DFT results

zirconium tantalum nitride (ZrTa4N6) (P6_322, No. 182), (11-20)-oriented surface
functional: r2SCAN
E_vac − E_F: 3.7 eV

SrCu2Ga8 (I4/mmm), (101) surface
functional: r2SCAN
E_vac − E_F: 3.6 eV

intermetallic Au2Bi3 (10-14) (P6_3/mmc, No. 194)
functional: r²SCAN+rVV10
E_vac − E_F: 4.4 eV

intermetallic Ba2Pd (110) (P4/mmm, No. 123)
functional: PBEsol
E_vac − E_F: 2.5 eV

indium telluride (InTe) (Fm-3m, No. 225), (210)-oriented surface
functional: r²SCAN+rVV10
E_vac − E_F: 4.4 eV

intermetallic Mg6Au3Sn (110) (P4/mmm, No. 123)
functional: PBEsol
E_vac − E_F: 4.0 eV

intermetallic Rb3Ag (001) (P2_1/m, No. 11)
functional: r2SCAN
E_vac − E_F: 2.0 eV

rock-salt TiC (100) (Fm-3m, No. 225)
functional: r2SCAN
E_vac − E_F: 4.6 eV
experimental value: work function = 4.1 eV (rocksalt, (100) face)

Nb3BN (0001) (R-3, No. 148)
functional: r2SCAN
E_vac − E_F: 4.3 eV

intermetallic ScGa2 (130) (Cmcm, No. 63)
functional: r²SCAN+rVV10
E_vac − E_F: 4.3 eV

hafnium tantalum beryllium germanide (Hf3TaBe4Ge4) (P-3m1, No. 164), (01-14)-oriented surface
functional: r2SCAN
E_vac − E_F: 4.5 eV

Re2IrAl2 (I4/mmm), (110) surface
functional: r2SCAN
E_vac − E_F: 4.9 eV

intermetallic TiNb2 (100) (P2_1/m, No. 11)
functional: r²SCAN+rVV10
E_vac − E_F: 3.6 eV

CaF2-type NiSi2 (111), nonmagnetic calculation
functional: r2SCAN
E_vac − E_F: 4.7 eV
experimental value: NiSi2 (Fm-3m): work function = 5.03 eV

Mg2AuGa8 (P4/mmm), (103) surface
functional: r2SCAN
E_vac − E_F: 4.2 eV

scandium germanide (ScGe3) (Pm-3m, No. 221), (100)-oriented surface
functional: r2SCAN
E_vac − E_F: 4.7 eV